We ran DFT-PBE on Re3Fe3Pt2 in Amm2, #38 (-4.5% strain along [001], no Poisson relaxation) and found that its magnetic moment per atom is 0.4 μB per atom.
We ran PET-OMat-S (machine-learned potential) on ordered Ge0.75Si0.25 in P-4m2, #115 (+1.5% [100] uniaxial strain) and found that its strain energy E_s is 1.841 meV atom⁻¹ and its axial stress under uniaxial loading (tensile positive) is 1.701 GPa.
We ran rev-vdW-DF2 on a free-standing 2D crystal of GeSb2Se4 (uniaxial ΔL/L_0 = -1% along the in-plane direction orthogonal to a shortest lattice vector) (remark: doubtful) and found that its E_vac − E_VBM is 5.0 eV.
We ran DFT-PBE on ordered Mg0.375Zn0.625O in Pm, #6 (under biaxial strain of -1% in the (001) plane) and found that its maximum first-shell bond length around magnesium is 2.006 Å and its (001) out-of-plane strain is 1.307 %.
We ran DFT-PBEsol on hexagonal Laves phase ScFe2 (without spin polarization) and found that its theoretical E_gap is 0.0 eV.
In the lab, KHg2 (Imma) shows a = 5.16, b = 8.1, c = 8.77 Å (diffraction, on the paper's own axes). In the lab, unstrained KHg2 (α, KHg2 type, orthorhombic, Imma) shows a density of 7.95 g/cm³. We ran DFT-PBE on KHg2 in Imma, #74 (-1.2% [100] uniaxial strain) and found that its unit-cell parameter a is 5.306 Å, its lattice constant b is 8.173 Å, its cell parameter along the c axis is 9.509 Å, its density is 7.092 g/cm^3, its mean NN distance is 3.316 Å and its minimum first-shell distance around Hg is 3.127 Å.
When LiNb2O5 in Cmmm, #65 is calculated with DFT-PBE (remark: doubtful: it includes the strain energy of another functional's geometry), the formation enthalpy is -2.5 eV atom⁻¹.
We ran SCAN on La2YAlO6 in P3m1 and found that its hole effective mass m_h* harmonically averaged over directions is 3.664 m_e.
We ran DFT (r2SCAN) on Th2Pd in I4/mcm, #140 and found that its DOS within ~0.2 eV of E_F is 0.986 states/eV per atom.
We ran DFT-PBEsol on ScGa2AlO6 in R3, #146 (+2.4% [0001] uniaxial strain) and found that its mean atomic volume is 10 Å^3/atom.
We ran rigid-ion Morse (force field) on ordered Ba0.5Sr0.5ZrO3 in Amm2, #38 (under biaxial strain of +3% in the (010) plane) (remark: doubtful) and found that its mean atomic volume is 15 Å^3/atom.
When NaInBr4 (P212121) is measured, the volume is 32.80 Å³/atom (diffraction). We ran SevenNet-l3i5+D3(BJ) (machine-learned potential) on NaInBr4 in P3m1 and found that its mean atomic volume is 28 Å^3/atom.
We ran MACE-MPA-0 (machine-learned potential) on PdAu4 in C2/m, #12 (under biaxial strain of -1.5% in the (010) plane) and found that its mean atomic volume is 17 Å^3/atom.
In experiments on unstrained Ti (P63/mmc), the volume is 17.64 Å³/atom (diffraction). When α-Ti in P63/mmc (-2.4% biaxial strain in the (0001) plane) is calculated with vdW-DF-C09, the mean atomic volume is 16 Å^3/atom.
When SnSi2O6 in C222, #21 is calculated with DFT-PBE, the unit-cell parameter a is 5.239 Å, the lattice constant b is 9.621 Å, the cell parameter along the c axis is 5.913 Å, the density is 3.018 g/cm^3, the mean NN distance is 1.661 Å and the minimum first-shell distance around Sn is 1.944 Å.
We ran DFT-PBEsol on a free-standing 2D crystal of VSnS4 (uniaxial ΔL/L_0 = +2% along the in-plane direction orthogonal to a shortest lattice vector) and found that its vacuum work function is 5.9 eV.
Experimentally, unstrained ScB2 (hexagonal, P6/mmm) has a = 3.146, c = 3.518 Å and a density of 3.67 g/cm³. When AlB2-type scandium diboride (+1% [11-20] uniaxial strain) is calculated with DFT-PBEsol, the cell parameter along the c axis is 3.479 Å, the density is 3.720 g/cm^3, the mean NN distance is 2.037 Å, the minimum first-shell distance around Sc is 2.506 Å, the maximum first-shell bond length around scandium is 2.516 Å and the mean lateral strain ε_lat is -0.117 %.
We ran SevenNet-l3i5 (machine-learned potential) on NaLiSe2 in P63/mmc and found that its mean atomic volume is 23 Å^3/atom.
When InGaAlP3 in P3m1, #156 is calculated with DFT-PBE, the formation enthalpy is -0.4 eV atom⁻¹.
We ran HSEsol on ordered Sc0.5Al0.5N in Pna2_1, #33 and found that its theoretical smallest valence-to-conduction band gap at the same k-point is 4.397 eV.
When HfSiO4 in P-3m1 is calculated with DFT (r2SCAN), the hole effective mass m_h* harmonically averaged over directions is 1.375 m_e.
We ran DFT-PBE on Sc5AlN6 in P-6m2 and found that its hole effective mass m_h* harmonically averaged over directions is 0.368 m_e.
When Fe14CoNi in Cmmm, #65 is calculated with DFT-PBE, the magnetic moment per atom is 2.3 μB per atom.
When ZrTiWN3 in P3m1, #156 is calculated with DFT-PBEsol, the density is 9.823 g/cm^3, the mean NN distance is 2.149 Å, the unit-cell parameter a is 3.057 Å, the cell parameter along the c axis is 7.623 Å and the average distance from the W site to its 6 nearest neighbors is 2.156 Å.